DFT results

Crystal & Symmetry & Case & Functional & Remark & Result & lab value \\
\hline
Mo1 O6 W1 & P4mm & (001)-plane biaxial strain: -3% & GGA-PBEsol & doubtful: the gap is so narrow that the bands may be crossed or inverted & theoretical direct band gap 0.083 eV & - \\
Al1 As1 In2 P2 & P3m1 & (0001)-plane biaxial strain: -0.8% & HSE06 & - & theoretical direct band gap 1.408 eV; harmonic average of the effective mass of holes over crystal directions 0.233 m_e; strain-induced change in total energy 1.592 meV per atom; avg. in-plane stress (+ = tension) -1.234 GPa & - \\
cesium tribromide & R-3m & - & HSE06 & - & theoretical direct band gap 3.744 eV; C11 7.33 GPa; C12 5.48 GPa; C13 5.19 GPa; C33 9.47 GPa; C44 0.05 GPa & - \\
Al1 O4 W1 & C2/m & (100)-plane biaxial strain: +3% & r2SCAN-L & - & theoretical direct band gap 1.301 eV & - \\
Hg1 O6 Ta2 & P4$_{2}$/mnm & (001)-plane biaxial strain: +1.5% & HSE06 & - & theoretical direct band gap 3.975 eV; strain-induced change in total energy 4.474 meV per atom; avg. in-plane stress (+ = tension) 3.995 GPa & - \\
Bi1 Hg1 P1 Sr2 & P2$_{1}$/m & - & HSE06 & - & theoretical direct band gap 0.193 eV & - \\
Ga2F3 & C2/m & at 4 GPa & HSE06 & - & theoretical direct band gap 3.687 eV & - \\
α-silver aluminate & - & -2.4% [1-100] uniaxial strain, lateral dimensions fixed & HSE06 & - & theoretical direct band gap 4.137 eV; strain-induced change in total energy 6.726 meV per atom; stress along the uniaxial loading direction (positive for tension) -8.035 GPa & - \\
SrCd5P4 & P-3m1 & - & HSEsol & - & theoretical direct band gap 0.865 eV & - \\
BaNa2GeSSe3 & P1 & - & BEEF-vdW & - & theoretical direct band gap 1.902 eV & - \\
beta-acetonitrile (C$_{2}$H$_{3}$N) & Cmc2$_{1}$ & ε_[010] = +4.5%, uniaxial & HSE06+D3 & - & theoretical direct band gap 8.374 eV; strain-induced change in total energy 0.385 meV per atom; stress along the uniaxial loading direction (positive for tension) 0.559 GPa & - \\
Ca6W2N6O & R-3 & at 3 GPa & LDA & - & theoretical direct band gap 1.441 eV & - \\
Cd1 Te3 Zn2 & P3m1 & - & HSE06 & - & theoretical direct band gap 1.660 eV & - \\
Al1 B4 N5 & Imm2 & - & HSE06 & - & theoretical direct band gap 4.736 eV & - \\
Al7Sb5As2 & R3m & +2% biaxial strain in the (0001) plane & TASK & - & theoretical direct band gap 1.456 eV & - \\
Ba2 O6 Ti1 Zr1 & P4/mmm & - & HSE06 & - & theoretical direct band gap 3.441 eV; median optical transition energy E$_{med}$ 9.209 eV & - \\
Ag2 Al1 S2 Sc1 Te2 & C2 & - & evGW@r2SCAN & - & theoretical direct band gap 2.785 eV & - \\
Ba3 O6 Se1 & R-3 & - & HSE06 & - & theoretical direct band gap 4.792 eV & - \\
S1 Te3 Zn4 & P3m1 & - & r²SCAN & - & theoretical direct band gap 0.893 eV & - \\
Be2 Cd3 Se5 & Imm2 & - & r2SCAN0 & - & theoretical direct band gap 3.101 eV & - \\
B6NP4As & P3m1 & at 10 GPa & GLLB-SC & - & theoretical direct band gap 0.702 eV & - \\
C$_{14}$H$_{12}$N$_{2}$O$_{4}$ & P-1 & - & RS-DDH & - & theoretical direct band gap 5.399 eV & - \\
K2TeBr4I2 & C2/m & -3% biaxial strain in the (010) plane, other dimensions held & HSEsol & - & theoretical direct band gap 2.643 eV & - \\
coesite (silica) & - & ε_[001] = -1.6%, uniaxial & DD-RSH-CAM & doubtful: a label or description may not fit the structure that was computed & theoretical direct band gap 10.63 eV & unstrained SiO2 (P42/mnm): optical gap 8.75 eV (single crystal, 290 K, optical absorption threshold) \\
Au1 La3 O6 & P2/m & - & r²SCAN & - & theoretical direct band gap 2.124 eV & - \\
Yb2O2Te & P-3m1 & at 3 GPa & N12-SX & 4f levels left out & theoretical direct band gap 1.259 eV; harmonic average of the effective mass of holes over crystal directions 0.312 m_e & - \\
Sc3IrO6 & R-3 & -1% biaxial strain in the (0001) plane & HSE06 & - & theoretical direct band gap 3.881 eV & - \\
tin arsenide & C2/m & - & HSE06 & - & theoretical direct band gap 0.507 eV & - \\
Hf1 Mg2 N4 Zr1 & P2/m & (001)-plane biaxial strain: -2% & LDA & - & theoretical direct band gap 0.925 eV & - \\
Cd2 S1 Te3 Zn2 & R3m & - & HSE06 & - & theoretical direct band gap 0.936 eV & - \\
Sn4GeS4Se & R3m & - & HSE06 & - & theoretical direct band gap 0.446 eV & - \\
Ag1 Cl6 Fr1 Ga1 K1 & F-43m & - & RS-DDH & - & theoretical direct band gap 3.249 eV; median optical transition energy E$_{med}$ 11.46 eV & - \\